Computed values

formula, space group, theory, atomic volume [Å^3/atom], observed
Heusler Pd2HfAl, -, AM05, 16, -
NaBa4Sb3O12, Im-3m, B3LYP, 15, "volume 14.18 Å³/atom (298 K, diffraction)"